Simulation summary

rhombohedral KNbO$_3$; LAK; calculated direct gap E$_g$,dir 4.165 eV
Li2RhAl in F-43m; DFT (PBEsol); volume per atom 13 Å3/atom [measured: volume 13.57 Å³/atom (diffraction)]
Ru, at 3 GPa; PET-OMAD-S (machine-learned potential); bulk modulus 338 GPa [measured: Ru (P63/mmc) at ambient pressure: bulk modulus 320.8 GPa (298 K, isothermal)]
2H-SnS2 in P-3m1, at 1.5 GPa; r²SCAN+D3(BJ); volume per atom 22 Å3/atom
SrSn2Sb2 in P-3m1, on the lattice of SrZn2Sb2; DFT (PBEsol); nearest-neighbor distance averaged over all atoms 2.913 Å; mean Sn-site bond distance (CN = 4) 2.982 Å
HfF$_2$ in I4/mmm; DFT (PBEsol); basal-plane resistivity scaling figure of merit (ρ$_{0λ}$) 23.12 10⁻¹⁶ Ω m²; ρλ figure of merit for c-axis transport 5.222 10⁻¹⁶ Ω m²
Ti2NbMoN4 in Cmmm; DFT (PBEsol); bulk modulus 325 GPa
Mg$_3$ZnO$_4$ in P4/mmm, -1.6% biaxial strain in the (001) plane; DFT (PBEsol); unit-cell edge length a 2.944 Å; cell length c 8.559 Å; D$_{calc}$ 4.527 g/cc; nearest-neighbor distance averaged over all atoms 2.082 Å; shortest bond length from O to its first coordination sphere 2.082 Å; longest O–neighbour distance in the first coordination sphere 2.164 Å
HgZn2S2Te in P3m1; HSE06 hybrid DFT; calculated E$_{gap}$ 0.8 eV
Hf$_2$TiNbN$_4$ in I$\bar{4}$m2; RPBE; volume per atom 11 Å3/atom
marcasite-type FeSe2 in Pnnm, +2.4% biaxial strain in the (100) plane; DFT (PBEsol); minimum optical phonon frequency ω$_{min}$ at the Γ point (imaginary modes negative) 148.9 cm^-1; average lattice thermal conductivity at 300 K 23.84 W m-1 K-1; isotopically pure lattice thermal conductivity κ$_{pure}$ at 300 K, averaged over x, y and z 28.08 W m-1 K-1 [measured: unstrained FeSe2 (Pnnm): thermal conductivity 7.96 W/(m K) (polycrystal, 99.7% dense, 300 K, less the electrons' part, laser flash)]
ZrTiN$_2$ in R$\bar{3}$m; DFT (PBEsol); volume per atom 11 Å3/atom
NbTi$_2$C$_3$ in P$\bar{3}$m1; WC; enthalpy of formation -0.8 eV atom⁻¹
CuIr in P$\bar{3}$m1; DFT (PBEsol); density of states N(E) averaged over approximately E$_F$ ± 0.2 eV 0.861 states/eV per atom; Fermi-surface average of v$_F$ 4.092 10⁵ m/s; G$_H$ 109.7 GPa; VRH-averaged elastic modulus E 287.7 GPa; C$_{11}$ 473.2 GPa; C$_{12}$ 189.0 GPa
wurtzite InP in P6$_3$mc; HSE06 hybrid DFT; calculated E$_{gap}$ 1.5 eV [measured: InP (P63mc): band gap 1.42 eV (nanostructure, 300 K, photoluminescence)]
Si$_2$GeSn in Pmm2, +2.25% biaxial strain in the (001) plane, other dimensions held; GFN1-xTB (tight binding); elastic strain energy 12.08 meV per atom; mean biaxial stress (tension positive) 3.325 GPa